Ga2MgGeO6 [No. 146] by rSCAN → calculated lowest direct bandgap 3.947 eV
Sb2Ga2SSe5 [No. 8], +0.75% uniaxial strain along [001] by rev-vdW-DF2 (remark: doubtful: the gap is so narrow that the bands may be crossed or inverted) → calculated lowest direct bandgap 0.464 eV
ZrSeTe [I212121] by GW (G₀W₀@r²SCAN) → calculated lowest direct bandgap 2.522 eV, median photon energy of the optical transitions 4.914 eV
C7H3F2N [No. 11], at 6 GPa by TASK → calculated lowest direct bandgap 3.628 eV
YI3 [P63/m], on the lattice of NpI3 by PBEsol → calculated lowest direct bandgap 2.204 eV
BN [No. 42] by HSE06 → calculated lowest direct bandgap 5.892 eV; vs experimental value: BN (hexagonal (layered), P63/mmc): smallest direct gap = 6.42 eV (film, 300 K, photocurrent excitation spectroscopy)
PoBiBr [No. 156], +2% uniaxial strain along [11-20] by HSE06+D3 → calculated lowest direct bandgap 1.183 eV, median photon energy of the optical transitions 3.845 eV, E(ε) − E(0) 0.975 meV per atom, σ_uniaxial (tensile > 0) 0.775 GPa
CB4Cl6O [R3m], +3% shear strain between [11-20] and [0001] by TASK → calculated lowest direct bandgap 5.263 eV